Simulation summary

1. SnO [Pmn21], +1% biaxial strain in the (010) plane: PBE+D3(BJ)+SOC (remark: doubtful: it relaxed to a cell whose proportions differ from the given one's by over 8%) strain energy 0.816 meV/atom, half-trace of the in-plane stress tensor (compression negative) 0.734 GPa
2. AlGa7P8 [P-4m2, no. 115]: DFT (PBEsol) lowest zone-center optical phonon frequency (negative if imaginary) 54.65 cm⁻¹
3. RuCo [P3m1]: BLYP theoretical band gap 0.00 eV
4. VSi3 [Pm-3n, no. 223]: DFT (PBEsol) theoretical density 4.273 g cm⁻³, average nearest-neighbor distance 2.429 angstrom, a 4.719 angstrom, mean distance between the silicon site and the 14 closest atoms 2.742 angstrom
5. TiNb2TaC3 [R3m, no. 160]: DFT (PBEsol) DOS within ~0.2 eV of EF 0.517 states/eV per atom
6. AlGa2As3 [Cm, no. 8]: GFN1-xTB (tight binding) bulk modulus 58 GPa
7. ZrLu2Ba [P-6m2, no. 187]: DFT (PBEsol) a 3.463 angstrom, length of lattice vector c 11.64 angstrom, theoretical density 7.950 g cm⁻³, average nearest-neighbor distance 3.266 angstrom
8. Pt2TaTe6 [C2/m, no. 12], at a pressure of 1.5 GPa: r2SCAN+D3(BJ) a 20.43 angstrom, unit cell dimension b 3.929 angstrom, length of lattice vector c 5.785 angstrom, theoretical density 9.560 g cm⁻³, average nearest-neighbor distance 2.706 angstrom, shortest Ta–neighbor distance in the first coordination shell 2.757 angstrom
9. TiZrZn2O6 [R3, no. 146]: rigid-ion Morse (force field) V/N 11.0 Å³/atom
10. Si2CSn [R3m, no. 160], at a pressure of 4 GPa: DFT (LDA) DOS within ~0.2 eV of EF 0.241 states/eV per atom, mean magnitude of the group velocity on the Fermi surface 10.61 10⁵ m/s
11. GaAs [P63/mmc], at 4 GPa: DFT (PBEsol) V/N 18.0 Å³/atom [experiment: GaAs (F-43m) at ambient pressure: volume = 22.59 Å³/atom (diffraction)]
12. TiTaSi2 [Cmmm, no. 65], (010) plane strained biaxially by +1.6%: DFT (PBE) V/N 15.7 Å³/atom
13. PtFe [R-3m, no. 166], magnetic moments reversed on every other (11-20) plane: DFT (PBE) (remark: doubtful: it includes the strain energy of another functional's geometry) energy relative to the ferromagnetically initialized state 232.0 meV per Fe atom
14. Bi6YNa [P4/mmm, no. 123]: PET-OMAD-S (machine-learned potential) elastic constant C44 21.18 GPa
15. ScInN2 [Pna2_1, no. 33]: PET-MAD-S 1.6 (machine-learned potential) formation energy -1.02 eV atom⁻¹
16. Sc2MgS4 thiospinel, initial structure: I-42d: DFT (LDA) relative energy E_rel (reference: I41/amd structure) 0.000 meV/atom
17. LaRbS2 [R-3m, no. 166], [0001] axis strained uniaxially by +1.6%: DFT (r2SCAN) theoretical smallest valence-to-conduction band gap at the same k-point 3.111 eV
18. Fe4Al13Si4 [F-43m]: DFT (PBE) highest spin magnetic moment among all atomic sites 0.000 Bohr magnetons
19. Zr2BiCsO6 [P4/mmm, no. 123]: SevenNet-l3i5 (machine-learned potential) bulk modulus 145 GPa
20. α-PbO2-type SnO2: rigid-ion Morse (force field) lowest zone-center optical phonon frequency (negative if imaginary) 160.3 cm⁻¹
21. Te [C2/m, no. 12]: DFT (PBE) (remark: doubtful) DOS within ~0.2 eV of EF 0.312 states/eV per atom
22. GaMnCu2Te4 [I-4, no. 82]: PET-OMat-S (machine-learned potential) formation energy -0.20 eV atom⁻¹
23. Al3V3As8 [R3]: DFT (PBEsol) magnetic moment per atom 0.57 μ_B/atom
24. ZnMnS2 [Cm, no. 8], (001) plane strained biaxially by +1.5%: LAK magnetic moment per atom 0.00 μ_B/atom
25. SnInHgAu2 [P-6m2, no. 187]: PBE+D3(BJ) DOS within ~0.2 eV of EF 0.395 states/eV per atom
26. γ-Ge3N4 [Fd-3m]: DFT (PBEsol) theoretical density 6.520 g cm⁻³, average nearest-neighbor distance 1.925 angstrom, a 8.233 angstrom, closest interatomic contact involving germanium 1.898 angstrom [experiment: density = 6.57 g/cm³ (γ, spinel), a = 8.213 Å (γ, spinel)]
27. WTaTe4, nanosheet: DFT (r2SCAN) (remark: doubtful: it includes the strain energy of another functional's geometry) formation energy -0.20 eV atom⁻¹
28. MoWO6 [Pmm2, no. 25], [100] axis strained uniaxially by -1.5%: DFT (PBE) a 3.722 angstrom, unit cell dimension b 7.517 angstrom, length of lattice vector c 4.108 angstrom, theoretical density 5.428 g cm⁻³, average nearest-neighbor distance 1.808 angstrom, shortest W–neighbor distance in the first coordination shell 1.738 angstrom
29. MoAs [I4_1md, no. 109], (001) plane strained biaxially by +0.5%: DFT (PBEsol) perpendicular strain ε⊥ along the (001) normal -0.561 %
30. Al2GaAs3 [Imm2, no. 44]: mBJ hole effective mass (harmonic mean over directions) 0.266 m₀
31. Zn2MgO3 [Cmc2_1, no. 36], (001) plane strained biaxially by +3%: PET-MAD-S 1.6 (machine-learned potential) V/N 12.1 Å³/atom
32. Zn2Ti [P6_3/mmc, no. 194], keeping the TiMn2 lattice: DFT (r2SCAN) (remark: doubtful) magnetic moment per atom 0.44 μ_B/atom